Formula, Symmetry, Case, Method, Result, experimental value
cubic BaSeO₄, No. 216, at 7.5 GPa, PBEsol, mean atomic volume 16.1 Å³ per atom, "BaSeO4 (Pnma) at ambient pressure: volume 15.63 Å³/atom (293 K, diffraction)"
Li2AuP, P63/mmc, -1.2% biaxial strain in the (0001) plane, PBEsol, frequency of the lowest Γ-point optical mode (negative values denote imaginary frequencies) 24.73 cm^-1, -